When UGaSr2O6 (P2_1/c) is calculated with r²SCAN+U, the largest spin magnetic moment in an atom-centered sphere is 0.88 μB, the avg. spin splitting (VBM − 1 eV to VBM) is 0.000 eV, the splitting between spin-up and spin-down bands averaged over the bottom 1 eV of empty states is 0.006 eV and the energy by which the best altermagnetic configuration is favored over the best non-altermagnetic one is 0.0 meV per magnetic atom. When NaCo(SO4)2 (C2/m) is calculated with r²SCAN+U, the largest spin magnetic moment in an atom-centered sphere is 3.03 μB. When TcCaCl6 (C2/m) is calculated with r²SCAN+rVV10, the largest spin magnetic moment in an atom-centered sphere is 2.05 μB. We ran r²SCAN+U on CuCaO2 (P2_1/m) and found that its largest spin magnetic moment in an atom-centered sphere is 0.60 μB. In experiments on CuCaO2 (P4/mmm), the ordered moment is 0.51 μB (for Cu). We ran DFT (r2SCAN) on AlLaBa (Imm2) and found that its largest spin magnetic moment in an atom-centered sphere is 0.18 μB. We ran DFT (r2SCAN) on Ga2Mn3MoC2 (P3m1) and found that its largest spin magnetic moment in an atom-centered sphere is 2.39 μB. We ran r²SCAN+U on PtFe2Ba3O9 (P6_3mc) and found that its largest spin magnetic moment in an atom-centered sphere is 3.80 μB, its avg. spin splitting (VBM − 1 eV to VBM) is 0.009 eV, its splitting between spin-up and spin-down bands averaged over the bottom 1 eV of empty states is 0.003 eV and its energy by which the best altermagnetic configuration is favored over the best non-altermagnetic one is 1.8 meV per magnetic atom. We ran DFT (r2SCAN) on Ru2MnTa (P4/mmm) and found that its largest spin magnetic moment in an atom-centered sphere is 3.89 μB. We ran DFT (r2SCAN) on Zn2PdTi3 (Pmmm) and found that its largest spin magnetic moment in an atom-centered sphere is 0.74 μB. When BaAgSe2O6 (C2/c) is calculated with DFT (r2SCAN), the largest spin magnetic moment in an atom-centered sphere is 0.38 μB. We ran r²SCAN+U on CuMg14NiO16 (Pmmm) and found that its largest spin magnetic moment in an atom-centered sphere is 1.67 μB. We ran r²SCAN+U on TiCoSr2O6 (Fm-3m) and found that its largest spin magnetic moment in an atom-centered sphere is 0.96 μB. We ran DFT (r2SCAN) on SnFe2Sb2 (C2/c) and found that its largest spin magnetic moment in an atom-centered sphere is 2.50 μB and its energy by which the best altermagnetic configuration is favored over the best non-altermagnetic one is -122 meV per magnetic atom. We ran DFT (r2SCAN) on Al9Fe2Mg (P6/mmm) and found that its largest spin magnetic moment in an atom-centered sphere is 1.04 μB. We ran DFT (r2SCAN) on Mg5MnRh6 (Cmmm) and found that its largest spin magnetic moment in an atom-centered sphere is 3.70 μB. When MnCoGa2 (I4/mmm) is calculated with DFT (r2SCAN), the largest spin magnetic moment in an atom-centered sphere is 3.50 μB. When Pd5Ti3 (Cmmm) is calculated with DFT (r2SCAN), the largest spin magnetic moment in an atom-centered sphere is 0.57 μB. When Al2Rh2NiFeTi2 (P-4m2) is calculated with DFT (r2SCAN), the largest spin magnetic moment in an atom-centered sphere is 1.30 μB. When MoBaO3 (C222_1) is calculated with r²SCAN+U, the largest spin magnetic moment in an atom-centered sphere is 0.97 μB and the energy by which the best altermagnetic configuration is favored over the best non-altermagnetic one is -3.9 meV per magnetic atom. We ran DFT (r2SCAN) on orthorhombic silver(II) fluoride and found that its largest spin magnetic moment in an atom-centered sphere is 0.48 μB, its avg. spin splitting (VBM − 1 eV to VBM) is 0.030 eV and its splitting between spin-up and spin-down bands averaged over the bottom 1 eV of empty states is 0.015 eV. In the lab, it shows an ordered moment of 0.7 μB (for Ag). We ran DFT (r2SCAN) on Pd4FeCr (P4/mmm) and found that its largest spin magnetic moment in an atom-centered sphere is 3.35 μB. We ran DFT (r2SCAN) on Re2Cd2O7 (Fd-3m) and found that its largest spin magnetic moment in an atom-centered sphere is 0.90 μB and its energy by which the best altermagnetic configuration is favored over the best non-altermagnetic one is -86 meV per magnetic atom. When Pt2PdCuO6 (Cmmm) is calculated with r²SCAN+U, the largest spin magnetic moment in an atom-centered sphere is 0.69 μB. We ran DFT (r2SCAN) on HfTi2Ge (Cmcm) and found that its largest spin magnetic moment in an atom-centered sphere is 0.62 μB.